Computed values

According to SevenNet-0+D3(BJ) (machine-learned potential), a neutral O vacancy (V_O) (2-fold site) in hexagonal La2Si3O9 [P6_3/m, no. 176] (vs. pure elements, 28 atoms/cell) has a formation energy E_f of 5.4 eV. At the PBE level, V2H [I41/amd] shows a D(E) averaged from about 0.4 eV below to about 0.4 eV above E_F of 0.694 states/eV per atom. At the PBE level, an orthorhombic ZrTi2N3(010) slab [Immm, no. 71] (film thickness 6.6 Å) shows a work function φ of 2.7 eV. At the PBE level, a neutral Se vacancy (V_Se) (site 2 of 2) in trigonal Cd4SSe2Te [P3m1, no. 156] (vs. pure elements, 32 atoms/cell) (remark: doubtful) shows a formation energy E_f of 2.7 eV. According to r2SCAN, a neutral Ge vacancy (V_Ge) (site 2 of 2) in monoclinic SnGe2Si3N8 [Pm, no. 6] (vs. pure elements, 28 atoms/cell) (remark: doubtful: it includes the strain energy of another functional's geometry) has a formation energy E_f of 8.6 eV. At the r2SCAN level, Cd4Zn2Te5S [P1] shows a mean atomic volume of 31 A^3/atom. Experiment gives Ni (Fm-3m) a saturation moment per atom of 0.604 μB (fcc, 0 K). According to PBE, Ni (nickel) has a net magnetization of 0.6 μB/atom. According to PBEsol, the (110) facet of TiN (titanium mononitride) (film thickness 8.9 Å) has a surface energy γ of 2.9 J m⁻². According to PET-OMAD-S+D3(BJ) (machine-learned potential), MoSeTe [P63mc] has a mean atomic volume of 21 A^3/atom. At the PBEsol level, a neutral Si-on-Mg antisite defect (Si_Mg) in tetragonal BaMg2Zn2Si3 [P-4m2, no. 115] (vs. pure elements, 32 atoms/cell) shows a formation energy E_f of 0.6 eV. At the MACE-MPA-0+D3(BJ) (machine-learned potential) level, HgZn3S2Te2 [Cm] shows a K_0 of 49 GPa. According to PBE, a Cu2Sb-type manganese aluminum germanide(100) slab [P4/nmm, no. 129] (film thickness 9.6 Å) (remark: doubtful: it includes the strain energy of another functional's geometry) has a surface energy γ of 1.4 J m⁻². At the PBE level, the (010) surface of BeNi3Al2 [Cmmm] (6.0 Å film) shows a work function φ of 4.6 eV. According to LDA, a (001)-oriented slab of RhCo (thickness ≈ 8 Å, indexed as {10-11} in the underlying hexagonal cell) has a net magnetization of 1.1 μB/atom. According to PET-OMat-S (machine-learned potential), orthorhombic Pb4SSe2Te [Pmmm, no. 47] has an E_form of -0.5 eV/atom. According to PBEsol, monoclinic NbMoS4 [Cm, no. 8] has a D(E) averaged from about 0.2 eV below to about 0.2 eV above E_F of 0.475 states/eV per atom. In the lab, CoSbS (Pmn21) shows a volume of 17.15 Å³/atom (diffraction). According to PBE, CoSbS [P213] has a mean atomic volume of 17 A^3/atom. According to rev-vdW-DF2, a neutral N vacancy (site 1 of 4) in AlB3N4 [Pm] (32-atom cell) has a total magnetization of the cell of 0.999 μ_B and a maximum local spin moment of 0.124 μ_B. According to PBE, tetragonal SnPbTe2 [P4/mmm, no. 123] has a mass per unit volume of 7.053 g/cm3, an average nearest-neighbour interatomic distance of 3.246 angstrom, a mean separation ⟨d⟩ between tin and its 6 closest neighbors of 3.246 angstrom and a mean separation ⟨d⟩ between lead and its 6 closest neighbors of 3.246 angstrom. At the PBE+D3 level, a neutral Si vacancy (V_Si) in rhombohedral CdSiAs2 (cadmium silicon arsenide) [R3m, no. 160] (vs. pure elements, 28 atoms/cell) shows a formation energy E_f of -0.3 eV. As measured, GaAlO3 (alloy, R-3c) has a band gap of 6.45 eV (film, XPS energy-loss onset). At the HSE06@PBE level, a monoclinic GaAlO3(100) slab (film thickness 5.9 Å) shows a calculated minimum direct band gap of 5.033 eV. According to r2SCAN, cubic Cu3NiAl4 [Im-3m, no. 229] (remark: doubtful: it includes the strain energy of another functional's geometry) has an E_form of -0.3 eV/atom. According to HSEsol, a trigonal GeSi2(11-20) slab [P3m1, no. 156] (7.9 Å thick hydrogen-passivated film) has a calculated minimum direct band gap of 1.835 eV. At the LDA level, triclinic AlGa3TeSeS2 [P1, no. 1] shows an E_form of -0.6 eV/atom.